How well do first-principles methods describe HoCrO4 (I41/amd)?

Volume. Measurements give 13.21 Å³/atom (diffraction). Calculations give 13.5 Å³/atom with MACE-MPA-0 (machine-learned potential), 12.95 Å³/atom with r2SCAN+U, 12.93 Å³/atom with HSE06 hybrid DFT, 12.86 Å³/atom with r2SCAN+rVV10 and 13.29 Å³/atom with GGA-PBE.